formula & space group & case & theory & remark & result & measured \\
\hline
LuBiAl2O6 & P4/mmm & - & DFT (PBEsol) & - & formation energy -2.7 eV/atom & - \\
half-Heusler MgAgSb & - & ε$_{biax}$ = +1.2% in the (001) plane & DFT (PBE) & - & calculated band gap 0.0 eV & unstrained MgAgSb (I-4c2): band gap 0.16 eV (estimate from experiment) \\
MgZnO2 & Cm & Cm order with 44% unlike pairs & MACE-MPA-0 (machine-learned potential) & - & energy relative to the Cm order with 56% unlike pairs 2.776 meV/atom & - \\
MgCd$_{2}$HgS$_{4}$ & #1 & P1-type order, 67% pairs of dissimilar atoms & DFT (PBEsol) & - & formation energy -0.7 eV/atom & - \\
Tl$_{4}$PbTe$_{3}$ & #140 & ε$_{biax}$ = +1.5% in the (001) plane & DFT (PBEsol) & - & energy relative to the unstrained cell 2.203 meV/atom; mean in-plane stress, positive in tension 0.870 GPa & - \\
IrCoCuAl & #216 & - & PET-OMat-S (machine-learned potential) & - & shear modulus (Hill average) 65.54 GPa; Young's modulus (Hill average) 176.2 GPa; elastic constant C11 219.3 GPa; elastic constant C12 172.6 GPa; elastic constant C44 126.6 GPa; Poisson's ratio (Hill average) 0.344 & - \\
Pb$_{3}$ZrNb$_{2}$O$_{9}$ & #8 & - & DFT (PBEsol) & - & formation energy -2.2 eV/atom & - \\
RbNb$_{4}$O$_{5}$F & #123 & lattice fixed to that of KNb$_{4}$O$_{5}$F & SCAN & - & density of states within about 0.4 eV of the Fermi level 0.200 states/eV per atom & - \\
Bi$_{2}$FeAlO$_{6}$ & #25 & - & revPBE & not the ground state & net magnetic moment 0.5 μB/atom & - \\
ZrSiO$_{4}$ & #216 & - & rigid-ion Morse (force field) & - & volume 24 Å³/atom & ZrSiO4 (I41/amd): volume 10.90 Å³/atom (diffraction) \\
Ba2MgB6O12 & R-3 & at 4.5 GPa & DFT (PBE) & - & change in volume -6.887 % & - \\
YSc$_{2}$AlN$_{4}$ & #119 & ε$_{biax}$ = +0.75% in the (001) plane & DFT (PBEsol) & doubtful: the gap is so narrow that the bands may be inverted & mean electron effective mass 0.21 m_e & - \\
AuAg$_{9}$In$_{2}$ & #65 & - & DFT (r2SCAN) & - & lattice constant a 5.829 Å; lattice constant b 17.69 Å; lattice constant c 4.200 Å; density 10.71 g/cm³; mean distance to the nearest neighbour 2.905 Å; shortest distance from In to its first shell of neighbours 2.914 Å & - \\
ScLuO$_{3}$ & #156 & - & WC & - & calculated smallest direct gap 3.906 eV & - \\
Rb2Pd3Te4 & Fddd & - & DFT (PBEsol) & - & mean electron effective mass 0.49 m_e & - \\
TaTi$_{2}$VSi$_{4}$ & #25 & - & DFT (PBEsol) & doubtful: the k-mesh, or the interpolation on it, may be too coarse & density of states within about 0.2 eV of the Fermi level 0.584 states/eV per atom & - \\
TaNbN$_{2}$ & #174 & under biaxial strain of -2.4% in the (0001) plane, other dimensions fixed & DFT (PBEsol) & - & density of states within about 0.4 eV of the Fermi level 0.120 states/eV per atom; mean in-plane stress, positive in tension -19.80 GPa & - \\
CdB$_{2}$I$_{8}$ & #164 & - & HSE06@PBE & - & calculated band gap 1.3 eV & - \\
GeZrO$_{4}$ & #115 & - & TPSS & - & mean electron effective mass 0.24 m_e & - \\
Ga$_{2}$AlAs$_{2}$Sb & #8 & shear strain of +2.25% between the [001] and [010] directions & DFT (PBE) & - & energy relative to the unstrained cell 1.316 meV/atom; shear stress 0.728 GPa & - \\
Co$_{3}$Si$_{2}$ & #187 & lattice fixed to that of Ru$_{3}$Si$_{2}$ & AM05 & - & density of states within about 0.2 eV of the Fermi level 1.392 states/eV per atom; spin polarisation near the Fermi level -55.21 %; largest spin moment on one atom 1.074 μB & - \\
AuInV$_{4}$Se$_{8}$ & #216 & - & DFT (PBEsol) & - & volume 22 Å³/atom & - \\
Pb$_{2}$SeTe & - & ultrathin sheet & PBE0@PBE & - & ionization energy 4.9 eV & - \\
6H-SiC & - & ε$_{biax}$ = -2.4% in the (11$\bar{2}$0) plane & DFT (PBEsol) & - & volume 10 Å³/atom & unstrained SiC (6-layer polytype, P63mc): volume 10.36 Å³/atom (diffraction) \\
Ba$_{3}$ZrTi$_{2}$O$_{9}$ & #38 & under biaxial strain of +2% in the (001) plane, other dimensions fixed & DFT (LDA) & - & mean electron effective mass 1.93 m_e & - \\
NaLiFe$_{2}$F$_{6}$ & #38 & uniaxially strained by -1% along [001] & DFT (LDA) & - & largest spin moment on one atom 3.637 μB & - \\
Ti3IrSi4 & Pm & - & DFT (PBEsol) & - & density of states within about 0.2 eV of the Fermi level 0.560 states/eV per atom & - \\
Y$_{2}$ScAlO$_{6}$ & #187 & - & DFT (r2SCAN) & doubtful: it includes the strain energy of another functional's geometry & formation energy -3.7 eV/atom & - \\
Ir$_{2}$Pd$_{2}$GeSi & #156 & - & DFT (PBE) & - & formation energy -0.3 eV/atom & - \\
AlP & P63/mmc & - & GFN1-xTB (tight binding) & - & energy relative to the zinc blende structure 219.3 meV/atom & - \\
Li$_{16}$Nb$_{2}$N$_{8}$O & #148 & - & PW91 & doubtful: it includes the strain energy of another functional's geometry & formation energy -0.9 eV/atom & - \\
SiSn & #51 & ε$_{biax}$ = +1.5% in the (001) plane & GFN1-xTB (tight binding) & - & energy relative to the unstrained cell 2.758 meV/atom; mean in-plane stress, positive in tension 1.129 GPa & - \\